Calculated properties

Calculations on V6AlGa (P-4m2) with PBEsol yield a volume of 13.3 Å³ per atom. With PET-OMAD-S (machine-learned potential), we obtain for SrRu2GeAs (Cm) an energy of formation of -0.59 eV per atom. With PET-MAD-S 1.6 (machine-learned potential), we obtain for La4Pb3 (R-3) an energy of formation of -0.80 eV per atom. When La4Pb3 (I-43d) is measured, the formation enthalpy is -489 kJ/mol (give or take 0.022, at 300 K, by direct isoperibol calorimetry). With HSE06, we obtain for Ir2PuSi2 (P4/nmm) (+2.25% uniaxial strain along [110]) (remark: not the ground state) a calculated band gap of 0.00 eV. With r2SCAN, we obtain for ZrV2N (P4/nmm) a shear modulus (Hill average) of 46.29 GPa, a Young's modulus (Hill average) of 129.7 GPa and a Poisson's ratio (Hill average) of 0.400. With HSE06, we obtain for AuLuTe2 (R-3m) (remark: doubtful: it includes the strain energy of another functional's geometry) an energy of formation of -0.78 eV per atom. With r2SCAN+D3(BJ)-ATM, we obtain for C22H32S4 (P-1) a hole mass (harmonic mean over directions) of 2.108 m_e. Calculations on Be3Cd4S6Se (R3m) with PET-OMat-S+D3(BJ) (machine-learned potential) yield a shear modulus (Hill average) of 22.53 GPa, a Young's modulus (Hill average) of 60.58 GPa, an elastic constant C11 of 86.32 GPa, an elastic constant C12 of 43.35 GPa, an elastic constant C13 of 47.26 GPa and an elastic constant C33 of 157.9 GPa. With r2SCAN+SOC, we obtain for Mg4La4Al3CdIn4 (P-43m) an energy of formation of -0.34 eV per atom. Calculations on BeHg2SeTe2 (P3m1) with PET-OMat-S (machine-learned potential) yield an elastic constant C11 of 36.12 GPa, an elastic constant C12 of 45.41 GPa, an elastic constant C13 of 29.58 GPa, an elastic constant C33 of 86.38 GPa and an elastic constant C44 of 15.77 GPa. Calculations on Ga2Mg2S5 (P-3m1) (+2% biaxial strain in the (0001) plane, other dimensions held) with HSE06+D3 yield a mean distance to the nearest neighbour of 2.354 Å, a shortest distance from Mg to its first shell of neighbours of 2.534 Å and a longest distance from Mg to its first shell of neighbours of 2.635 Å. With PBEsol, we obtain for ε-FeSi (P213) (-4.5% biaxial strain in the (110) plane, other dimensions held) an energy relative to the unstrained cell of 91.72 meV/atom and a mean in-plane stress, positive in tension of -34.04 GPa. With r2SCAN, we obtain for ordered Au2Sn0.5Ge0.5Sb (Imma) (Imma order with 46% unlike pairs) an energy of formation of 0.02 eV per atom. Calculations on CuF2Sn2Te2 (P-4m2) with r2SCAN yield an energy of formation of -0.98 eV per atom. Calculations on CrLaSi (P4/nmm) with BLYP yield a calculated band gap of 0.00 eV. Calculations on BiHg2O6Sb (R-3) with r2SCAN (remark: doubtful: two programs disagree under PBEsol) yield an extinction coefficient at 589 nm of 0.010. Calculations on Br2CrI (C2) (spins ferromagnetic) with optB88-vdW+U yield a largest spin moment on one atom of 3.302 μB. Calculations on ordered Hg0.5Zn0.5Se0.5Te0.5 (Pmn21) (-1% uniaxial strain along [100]) with Stillinger-Weber (force field) yield an energy relative to the unstrained cell of 0.415 meV/atom and a uniaxial stress, positive in tension of -0.481 GPa. Calculations on K2CO3 (P21/m) (on the lattice of Ag2CO3) with HSE06 yield a calculated band gap of 7.08 eV. Calculations on ordered SrCaMg0.5Cd0.5P2 (Cm) with r2SCAN yield a calculated smallest direct gap of 1.737 eV. Calculations on 211 MAX phase AlCV2 (-2.4% biaxial strain in the (11-20) plane) with vdW-DF2 yield a density of states within about 0.2 eV of the Fermi level of 0.607 states/eV per atom, an energy relative to the unstrained cell of 15.78 meV/atom and a mean in-plane stress, positive in tension of -8.527 GPa. With r2SCAN, we obtain for CdCu2O4Si (Ama2) a volume of 12.0 Å³ per atom. With HSE06, we obtain for Al2Rh2Si (P-3m1) a calculated band gap of 0.00 eV. Calculations on FeGaNiTi (F-43m) with HSE06 (remark: not the ground state; doubtful: it includes the strain energy of another functional's geometry) yield an energy of formation of -0.33 eV per atom.